Computed values

Calculations on the (10-10) surface of WCo in P63/mmc (8.3 Å film) with SevenNet-0 (machine-learned potential) yield a γ_surf of 3.22 J m-2.
Calculations on orthorhombic PbSnTe2 in Pmma with DFT (r2SCAN) yield an electronic density of states near the Fermi level (within about 0.4 eV) of 0.152 states/eV per atom.
Calculations on monoclinic SrAs2F8 in C2/m with r²SCAN+D3(BJ) yield a mean atomic volume of 14.8 A^3/atom.
With AM05, we obtain for a Bi dopant on a Mg site in triclinic MgPb2SnS4 in P-1 (1 out of 4) (remark: doubtful) a substitution energy of 2.41 eV.
Calculations on an As dopant on a Se site (site 1 of 2) in a sheet of In2SSe2 (1 out of 8) with HISS (remark: doubtful) yield an electron affinity (EA) of 4.79 eV.
With SOGGA, we obtain for Sr substituting for Ca in CaLaCo4 in F-43m (1 in 4) an electronic density of states near the Fermi level (within about 0.4 eV) of 1.360 states/eV per atom, a spin polarization near the Fermi level of -54.61 %, a M_tot per cell of 13.17 μ_B and a maximum local spin moment of 0.985 μ_B.
With PET-MAD-S 1.6 (machine-learned potential), we obtain for the (110) surface of Pd2GeSi in P4mm (9.6 Å film) a γ_surf of 0.68 J m-2.
Experiment gives NaBS2 (R-3c) a = 15.118, c = 7.512 Å (diffraction). Calculations on NaBS2 in R-3c with DFT (r2SCAN) yield a lattice parameter a of 15.10 angstrom and a c of 7.470 angstrom.
With hybrid DFT (HSE06), we obtain for neutral interstitial Se in orthorhombic Sc4CSe3 in Cmmm (32-atom simulation cell, with respect to the elemental phases) (remark: doubtful: it includes the strain energy of another functional's geometry) a formation enthalpy of 1.92 eV.
With SevenNet-l3i5 (machine-learned potential), we obtain for HgAl3GaSb4Te in Pm a mean atomic volume of 31.3 A^3/atom.
With DFT (r2SCAN), we obtain for a neutral O interstitial in trigonal TaSn2 in P3112 (27 atoms per supercell) an electronic density of states near the Fermi level (within about 0.4 eV) of 0.379 states/eV per atom.
Calculations on an Ir dopant on a Co site in cubic Mn3Co in Pm-3m (1 out of 8) with DFT (LDA) (remark: doubtful) yield an electronic density of states near the Fermi level (within about 0.4 eV) of 1.358 states/eV per atom.
With hybrid DFT (HSE06), we obtain for a Ti dopant on an Al site in A15 Mo3Al in Pm-3n (1 out of 8) an electronic density of states near the Fermi level (within about 0.4 eV) of 0.380 states/eV per atom.
With hybrid DFT (HSE06), we obtain for the (100) tetragonal VCr8 surface in I4/mmm (thickness t = 8.5 Å) a work function Φ of 4.11 eV.
When undoped Ba2WO5 (Pnma) is measured, the band gap is 3.9 eV (powder, UV-vis diffuse reflectance). Calculations on a Mg dopant on a W site in orthorhombic Ba2WO5 in Pnma (1 out of 4) with hybrid DFT (HSE06) (remark: doubtful: the cell isn't fully relaxed) yield a theoretical width of the largest electronic gap close to EF of 0.839 eV, a theoretical electronic gap between occupied and empty levels of 0.341 eV, a M_tot per cell of 4 μ_B and a maximum local spin moment of 0.823 μ_B.
Calculations on a (101) film of Ca2ScPd3 (about 10 Å thick (on the ordered crystal's own axes)) with hybrid DFT (HSE06) yield an electronic density of states near the Fermi level (within about 0.2 eV) of 0.459 states/eV per atom.
Calculations on a neutral Al-on-In antisite in Sc3In2AlN6 in P-3m1 (36-atom cell, from the pure elements) with hybrid DFT (HSE06) (remark: doubtful: it includes the strain energy of another functional's geometry) yield a formation enthalpy of -2.50 eV.
Calculations on the (110) cubic TiVRhGa surface in F-43m (thickness t = 8.6 Å) with r²SCAN+D3(BJ)-ATM yield an electronic density of states near the Fermi level (within about 0.2 eV) of 0.377 states/eV per atom, a spin polarization near the Fermi level of 65.24 % and a maximum local spin moment of 2.420 μ_B.
Calculations on the (010) orthorhombic Cs2PdSb2 surface in Cmcm (thickness t = 22.6 Å) with HLE17 yield an electron affinity (EA) of 1.85 eV.
With r²SCAN+rVV10, we obtain for tetragonal La2Ni2O5 in P42/m a formation enthalpy of -2.58 eV per atom.
With HISS, we obtain for hexagonal VWPt6 in P-6m2 an electronic density of states near the Fermi level (within about 0.4 eV) of 0.371 states/eV per atom.
Calculations on the (100) tetragonal AgCuAl2Se4 surface in I-42m (thickness t = 5.6 Å) with DFT (r2SCAN) yield an electron affinity (EA) of 4.67 eV.
With DFT (r2SCAN), we obtain for a neutral Y vacancy in tetragonal YHfGe in P4/nmm (24-atom simulation cell, with respect to the elemental phases) a formation enthalpy of 3.75 eV.
With DFT (PBEsol), we obtain for the (001) orthorhombic MgY2 surface in Cmcm (thickness t = 13.5 Å) a γ_surf of 1.05 J m-2.